BaTi4O9 (Pmmn): calculated and measured properties

Band gap: calculated: r2SCAN 3.23 eV; HSE06 4.44 eV; r2SCANh 4.15 eV; GW (G0W0 from PBE) 4.58 eV; GW (G0W0 from r2SCAN) 4.67 eV; LDA 2.88 eV; PBE0 5.25 eV; PBE 2.80 eV; revPBE+D3 2.84 eV; G0W0 from r2SCAN 4.69 eV; r2SCAN0 5.59 eV; PBEsol 2.82 eV; HSEsol 4.51 eV; r2SCAN+D4 3.25 eV | lab: 3.7 eV
Static dielectric constant: calculated: revPBE 86.1; HSE06+D3 39.3; r2SCAN+D3 43.2; BLYP 74.3; PBE+D3 55.4; revPBE+D3 55.6; PBE 68; LDA 49.6; HSEsol 42.3; r2SCAN 46.1; HSE06 46.8; r2SCAN+rVV10 42.7; PBE0 46.2; PBEsol 57.1 | lab: 38 (polycrystal, microwave measurement at 6-7 GHz); 37 (microwave substrate); 40 (ceramic, at 4 GHz); 37.97 (ceramic, at 4 GHz)
Lattice thermal conductivity at 300 K: calculated: Boltzmann equation in PBEsol 1.91 W/(m K); Boltzmann equation in r2SCAN 2.36 W/(m K); r2SCAN 2.4 W/(m K); Boltzmann equation in the hybrid HSE06 2.3 W/(m K); Boltzmann equation in the hybrid HSE06, by the Boltzmann equation in HSE06 2.27 W/(m K) | lab: 0.02 W/(cm K), or 2 W/(m K) (thermal conductivity, ceramic, 298 K)
Thermal expansion at 300 K: calculated: r2SCAN, quasi-harmonic to first order 8 10⁻⁶/K; r2SCAN 8.1 10⁻⁶/K | lab: 8.3 10⁻⁶/K (ceramic, substrate, typical value); 8.7 10⁻⁶/K (300 to 1000 K)
Highest zone-center phonon (calculated without LO-TO splitting): calculated: r2SCANh 900 cm⁻¹; r2SCAN 882 cm⁻¹ | lab: 847 cm⁻¹ (polycrystal, 295 K, Raman)
Density: calculated: r2SCAN+rVV10 4.54 g/cm³; r2SCANh 4.54 g/cm³; r2SCAN+U 4.48 g/cm³; r2SCAN 4.5 g/cm³; HSE06 4.53 g/cm³ | lab: 4.55 g/cm³ (orthorhombic)